Calculated properties

Ca5Bi2O2 [P4/mmm] / SevenNet-0 (machine-learned potential) / lowest zone-centre optic mode frequency (negative when imaginary) 51.98 cm⁻¹
LaKF4 [P4/mmm], constrained to the LaAgF4 lattice / r²SCAN / bulk modulus B 83 GPa
CaLiAs [P-6m2] / SCAN+rVV10 / CBM effective mass 0.60 m0
SrAuAs [P63/mmc], constrained to the SrAuP lattice / r²SCAN / elastic modulus C44 35.53 GPa / Poisson's ratio (Voigt–Reuss–Hill average) 0.286 / aggregate compressional wave velocity VP 4.149 km/s / S-wave velocity of the polycrystalline material 2.273 km/s / Debye characteristic temperature from elastic data 264.6 K
AlGaS2Se [Cmc21], +1.6% (010) biaxial strain / r²SCAN+D3(BJ) / volume 20.9 Å³ per atom
Sc2Y2GaN5 [R-3m] / HISS / computed band gap 1.85 eV
anatase titanium(IV) oxide [I41/amd], -1% (001) biaxial strain / PBEsol (remark: without LO-TO splitting) / highest phonon wavenumber at q = 0 (without LO–TO splitting) 644 cm⁻¹; vs measured: unstrained TiO2 (anatase, I41/amd): highest zone-centre phonon = 639 cm⁻¹ (powder, Raman)
KCl2 [C2/m] / HSE06+D3(BJ) / computed band gap 3.86 eV